Computed values

At the rev-vdW-DF2 level, MoSTe [P3m1] (+1.5% (0001) biaxial strain) shows a lattice constant a of 3.408 Å, a lattice constant c of 26.22 Å, a density of 6.436 g/cm³, a mean distance to the nearest neighbour of 2.567 Å, a shortest distance from S to its first shell of neighbours of 2.442 Å and a longest distance from S to its first shell of neighbours of 2.469 Å.
At the PBEsol level, MnZnO₃ [R32] (-3% (0001) biaxial strain) shows a lattice constant a of 4.849 Å, a lattice constant c of 13.64 Å, a density of 6.035 g/cm³, a mean distance to the nearest neighbour of 1.894 Å, a shortest distance from Zn to its first shell of neighbours of 1.949 Å and a longest distance from Zn to its first shell of neighbours of 2.167 Å.
In experiments on Li2O (Fm-3m), a = 4.62 Å (fluorite, X-ray diffraction) and the density is 2.01 g/cm³ (288 to 293 K). At the r2SCAN level, antifluorite dilithium oxide shows a lattice constant a of 4.565 Å, a density of 2.086 g/cm³, a mean distance to the nearest neighbour of 1.977 Å, a shortest distance from O to its first shell of neighbours of 1.977 Å and a longest distance from O to its first shell of neighbours of 1.977 Å.
According to PBEsol, Cu₂CdSnO₄ [C2/m] (-1% (001) biaxial strain) has a lattice constant a of 11.68 Å, a lattice constant b of 3.210 Å, a lattice constant c of 5.929 Å, a density of 6.391 g/cm³, a mean distance to the nearest neighbour of 1.911 Å and a strain normal to the (001) plane of 1.118 %.
Experiment gives Ni3B (Pnma) a = 5.227, b = 6.613, c = 4.39 Å (powder XRD, on the paper's own axes). Experiment gives Ni3B (Pnma) at ambient pressure a density of 8.17 g/cm³ (298 K). At the r2SCAN level, trinickel boride (Ni₃B) [Pnma] (at p = 3 GPa) shows a lattice constant a of 5.134 Å, a lattice constant b of 6.530 Å, a lattice constant c of 4.321 Å, a density of 8.569 g/cm³, a mean distance to the nearest neighbour of 2.003 Å and a shortest distance from Ni to its first shell of neighbours of 2.003 Å.
According to PBE, VMoCo₂Si₂ [P4̄m2] (at p = 4.5 GPa) has a lattice constant a of 3.848 Å, a lattice constant c of 5.448 Å, a density of 6.607 g/cm³, a mean distance to the nearest neighbour of 2.353 Å, a shortest distance from V to its first shell of neighbours of 2.345 Å and a longest distance from V to its first shell of neighbours of 2.345 Å.
At the r2SCAN level, SnPbZrNbO₆ [Imm2] shows a lattice constant a of 5.791 Å, a lattice constant b of 5.817 Å, a lattice constant c of 8.396 Å, a density of 7.117 g/cm³, a mean distance to the nearest neighbour of 2.078 Å and a shortest distance from Sn to its first shell of neighbours of 2.380 Å.
Experiment gives Sr2CuO2Br2 (I4/mmm) a = 3.991, c = 17.136 Å (diffraction). At the PBE+D3(BJ) level, Sr₂CuO₂Br₂ [I4/mmm] shows a lattice constant a of 3.992 Å, a lattice constant c of 17.09 Å, a density of 5.250 g/cm³ and a mean distance to the nearest neighbour of 2.479 Å.
According to r²SCAN+D3(BJ), MoReS₂Se₂ [P6̄m2] has a lattice constant a of 3.195 Å, a lattice constant c of 12.69 Å, a density of 7.463 g/cm³, a mean distance to the nearest neighbour of 2.464 Å, a shortest distance from S to its first shell of neighbours of 2.409 Å and a longest distance from S to its first shell of neighbours of 2.409 Å.
According to PBE+U, Bi₄MnO₈ [P6₃mc] has a lattice constant a of 6.891 Å and a lattice constant c of 10.73 Å.
According to PBE, barium ferroniobate (Ba₂FeNbO₆) [Pmm2] has a lattice constant a of 4.035 Å, a lattice constant b of 8.476 Å, a lattice constant c of 4.053 Å, a density of 6.223 g/cm³ and a mean distance to the nearest neighbour of 2.150 Å.
At the PBEsol level, Hf₂ZrNbO₈ [P4̄m2] shows a lattice constant a of 3.556 Å, a lattice constant c of 10.19 Å, a density of 8.622 g/cm³, a mean distance to the nearest neighbour of 2.057 Å, a shortest distance from Zr to its first shell of neighbours of 2.071 Å and a longest distance from Zr to its first shell of neighbours of 2.071 Å.